## NaAg2SbS4 in I-42m, #121, (100) surface, 12.1 Å film
PBE+D3(BJ) results
electron affinity χ: 4.35 eV

## Hf2TiC3 in P-3m1, #164
DFT (PBEsol) results
average volume per atom: 11.5 Å^3/atom

## yttrium hypocarbide electride
DFT (PBE) results
a-axis lattice constant: 3.600 Å
unit-cell parameter c: 18.37 Å
density ρ: 4.585 g/cc
mean nearest-neighbor separation: 2.476 Å
minimum interatomic distance: 2.476 Å
measured: a = 3.616, c = 17.965 Å

## Mn2CdSi in P4/mmm, #123, (110) surface, 3.9 Å film
DFT (PBEsol) results
net magnetization: 1.58 Bohr magnetons per atom

## Al3As2Sb in P3m1, #156, (11-20) surface, 6.2 Å film
r2SCAN meta-GGA results
E_surf: 0.76 J m-2

## rock-salt NbC in Fm-3m, (001) surface, 4.4 Å film
DFT (PBEsol) results
E_surf: 1.82 J m-2
measured: NbC (Fm-3m): mean surface energy = 2.35 J/m²

## Na3BSeS2 in C2/c, #15
PET-OMat-S (machine-learned potential) results
Hill-averaged shear modulus GH: 10.70 GPa
modulus of elasticity (Hill average): 26.19 GPa
highest zone-center phonon frequency of the computed cell: 806.3 cm^-1
ΔH_mix relative to Na3BS3 (C2/c) and Na3BSe3 (C2/c): 0.856 meV per atom
νH: 0.223
longitudinal wave velocity of the polycrystalline aggregate: 3.585 km/s

## ordered Zn0.5Cd0.5S in P-4m2, #115
DFT (PBEsol) results
ΔH_mix relative to CdS (F-43m) and ZnS (F-43m): 15.85 meV per atom